When LiSrBO₃ [P2₁/c] is calculated with optB86b-vdW, the lattice constant a is 6.435 Å, the lattice constant b is 6.731 Å, the lattice constant c is 7.658 Å and the cell angle β is 122.23 degrees. Experimentally, it has a = 6.476, b = 6.684 Å (diffraction, on the paper's own axes).

We ran rev-vdW-DF2 on MnP-type PtSi and found that its lattice constant a is 5.654 Å, its lattice constant b is 3.622 Å and its lattice constant c is 5.963 Å. As measured, it has a = 5.93 Å (oP8, on the paper's own axes).

When orthorhombic EuF₃ is calculated with vdW-DF2, the lattice constant a is 6.780 Å, the lattice constant b is 7.198 Å and the lattice constant c is 4.502 Å. When it is measured, a = 6.616, b = 7.013, c = 4.392 Å (diffraction, on the paper's own axes).

When zircon-type NdVO₄ is calculated with GGA-PBE, the lattice constant a is 7.426 Å and the lattice constant c is 6.463 Å. In the lab, it shows a = 7.33, c = 6.43 Å (diffraction).

We ran r2SCAN+rVV10 on AuSe [C2/m] and found that its lattice constant a is 8.332 Å, its lattice constant b is 3.685 Å, its lattice constant c is 6.345 Å and its cell angle β is 105.82 degrees. When it is measured, a = 8.363 Å (powder X-ray diffraction, on the paper's own axes).

We ran PBE+D3 on RbSc(SeO₃)₂ [P6₃mc] and found that its lattice constant a is 5.652 Å and its lattice constant c is 12.123 Å. When it is measured, a = 5.593, c = 12.233 Å (298 K, diffraction).

We ran GGA-PBEsol on CsSc(SeO₃)₂ [Pnma] and found that its lattice constant a is 17.687 Å, its lattice constant b is 5.614 Å and its lattice constant c is 6.948 Å. When it is measured, a = 17.48, b = 5.604, c = 6.992 Å (298 K, diffraction, on the paper's own axes).

We ran HSE06 hybrid DFT on RbPSe6 [Pca21] and found that its lattice constant a is 12.226 Å, its lattice constant b is 7.095 Å and its lattice constant c is 11.741 Å. In the lab, it shows a = 11.776, b = 6.858, c = 11.46 Å (293 K, diffraction, on the paper's own axes).

When α-BiB₃O₆ [C2] is calculated with vdW-DF2, the lattice constant a is 7.080 Å, the lattice constant b is 5.370 Å, the lattice constant c is 6.704 Å and the cell angle β is 106.00 degrees. As measured, it has a = 7.12, b = 4.995, c = 6.508 Å (four-circle X-ray diffraction, on the paper's own axes).

We ran GGA-PBEsol on C15 LuIr₂ and found that its lattice constant a is 7.430 Å. As measured, LuIr2 (Fd-3m) has a = 7.46 Å (diffraction).

When kagome Fe3Sn2 [R-3m] is calculated with optB86b-vdW, the lattice constant a is 5.286 Å and the lattice constant c is 19.587 Å. In the lab, it shows a = 5.344, c = 19.845 Å (rhombohedral).

We ran HSE06+D3 on LaTi2Al20 [Fd-3m] and found that its lattice constant a is 14.435 Å. In the lab, LaTi2Al20 (Fd-3m) shows a = 14.771 Å (298 K, diffraction).

When Cr₃C₂ [Pnma] is calculated with r2SCAN meta-GGA, the lattice constant a is 5.544 Å, the lattice constant b is 2.795 Å and the lattice constant c is 11.504 Å. As measured, Cr3C2 (Pnma) has a = 5.53 Å (oP20, on the paper's own axes).

We ran BEEF-vdW on Pb₅S₂I₆ [C2/m] and found that its lattice constant a is 15.135 Å, its lattice constant b is 4.560 Å, its lattice constant c is 15.239 Å and its cell angle β is 98.72 degrees. As measured, it has a = 14.338, b = 4.437, c = 14.552 Å (single crystal, single-crystal X-ray diffraction, on the paper's own axes).

We ran GGA-PBE on full-Heusler Fe₂MnSi and found that its lattice constant a is 5.589 Å. Measurements on it find a = 5.663 Å (L21, 298 K).

We ran DFT-LDA on Pb₂O₃ [P2₁/c] and found that its lattice constant a is 7.480 Å, its lattice constant b is 5.610 Å, its lattice constant c is 7.702 Å and its cell angle β is 112.90 degrees.

We ran optB86b-vdW on CoSb3 [Im-3] and found that its lattice constant a is 9.063 Å. In the lab, it shows a = 9.034 Å (skutterudite, 298 K).

We ran optB88-vdW on pyrite-type SiP₂ [Pa3̄] and found that its lattice constant a is 5.774 Å. Experiment gives SiP2 (Pa-3) a = 5.704 Å (cubic pyrite-type, powder X-ray diffraction).

We ran vdW-DF-cx on α-CaSiN₂ and found that its lattice constant a is 5.102 Å, its lattice constant b is 10.158 Å and its lattice constant c is 14.848 Å. As measured, it has a = 5.123, b = 10.207, c = 14.823 Å (150 K, X-ray diffraction, on the paper's own axes).

We ran r2SCANh on beta-Ge₃N₄ [P6₃/m] and found that its lattice constant a is 8.021 Å and its lattice constant c is 3.072 Å. In the lab, it shows a = 8.028, c = 3.077 Å (β).

When Rb₃Ti₃O(PO₄)₃(P₂O₇) [Pca2₁] is calculated with r2SCAN+D4, the lattice constant a is 18.275 Å, the lattice constant b is 6.306 Å and the lattice constant c is 14.793 Å. As measured, Rb3Ti3O(PO4)3(P2O7) (Pca21) has a = 18.297, b = 6.304, c = 14.794 Å (orthorhombic, single crystal, 296.15 K, single-crystal XRD, on the paper's own axes).

We ran PBE0 on ε-Cu₃Sn [Cmcm] and found that its lattice constant a is 5.391 Å, its lattice constant b is 48.690 Å and its lattice constant c is 4.368 Å. Experimentally, Cu3Sn (Cmcm) has a = 5.521, b = 47.781, c = 4.334 Å (293 K, diffraction, on the paper's own axes).

When rhombohedral Cs₄PbBr₆ is calculated with r2SCAN meta-GGA, the lattice constant a is 13.834 Å and the lattice constant c is 17.432 Å. In experiments on it, a = 13.695, c = 17.303 Å (single crystal, single-crystal X-ray diffraction).

When Tl₂S [R3] is calculated with r2SCAN+D3, the lattice constant a is 12.226 Å and the lattice constant c is 18.316 Å. When it is measured, a = 12.2, c = 18.17 Å (distorted anti-CdI2 type, synthetic).